First-principles data

According to GW (G0W0@LDA), TiZrO4 (Cmmm) (in the HfZrO4 lattice) has a calculated band gap of 3.2 eV. As measured, unstrained TiZrO4 (alloy, Pbcn) has a band gap of 3.65 eV (diffuse reflectance at room temperature).
At the PBEsol+D3(BJ) level, InGaAl2N4 (I-42m) shows a calculated band gap of 1.9 eV.